HISS run on LiO (Pnma) finished: calculated E_g = 5.78 eV [observed: LiO (P63/mmc): optical gap = 3.0 eV (powder, 295 K, UV/Vis diffuse reflectance)]